With rVV10, we obtain for the V_Ru× defect in RuCuAl₄ (R-3m) (supercell of 24 atoms) a density of states within about 0.4 eV of the Fermi level of 0.394 states/eV per atom.
With PBE, we obtain for LaSO(110) surface (Cmce) (film 8.1 angstroms in thickness) a calculated band gap of 1.94 eV. Measurements on LaSO (Cmce) find an optical gap of 2.56 eV (the onset of absorption within the sulphur pairs, at an unstated temperature, by diffuse reflectance, on a powder).
With r²SCAN, we obtain for the V_Nb× defect (next to 6 N) in Nb₃CN₂ (P-6m2) (supercell of 24 atoms) a mean outward shift of the defect site's first shell of neighbours of 0.110 Å and a largest shift of a host atom of 0.125 Å.
With r²SCAN, we obtain for ordered Zr₀.₅Ti₀.₅N(010) surface (Pmmn) (film 8.8 angstroms in thickness) a density of states within about 0.2 eV of the Fermi level of 0.403 states/eV per atom.
With RPBE, we obtain for the Siᵢ× defect in Co₃NiSi₈ (Pmmm) (24-atom cell, μ_i = μ_i(pure element)) (remark: doubtful: it includes the strain energy of another functional's geometry) a formation energy of 3.53 eV.
With PBEsol, we obtain for ordered Cs₀.₅K₁.₅SeS₂ (Cm) a density of 3.161 g/cm³, a mean distance to the nearest neighbour of 2.653 Å, a lattice constant a of 10.21 Å, a lattice constant b of 7.378 Å, a lattice constant c of 7.480 Å and a β of the conventional cell of 91.18 °.
With LDA, we obtain for the (100) surface of FeCo2Pd2 (C2/m) (10.9 Å film) a calculated band gap of 0.00 eV.
With RPBE, we obtain for Ni₂CuSn(100) surface (Ama2) (film 6.5 angstroms in thickness) a density of states within about 0.2 eV of the Fermi level of 0.728 states/eV per atom.
With PBEsol, we obtain for PbSn(11-20) surface (R-3m) (film 10.2 angstroms in thickness) a work function of 3.82 eV.
Calculations on the (100) surface of MgSb2O6 (P42/mnm) (7.0 Å film) with PBEsol yield an electron affinity of 6.33 eV.
Calculations on Al substituting for Sn (site 1 of 3) in Sn3GeSi2N8 (Pm) (1 in 6) with PBE yield a lattice constant a of 8.214 Å, a lattice constant b of 3.167 Å, a lattice constant c of 8.210 Å, a mean distance from the doped site to its 4 nearest neighbours of 1.919 Å and a change in volume per atom of -3.486 %.
Calculations on willemite-II Si₃N₄ with AM05 yield a calculated widest gap near the Fermi level of 3.854 eV and a calculated gap between filled and empty levels of 3.854 eV. When Si3N4 (amorphous) is measured, the band gap is 5.0 eV (298 K).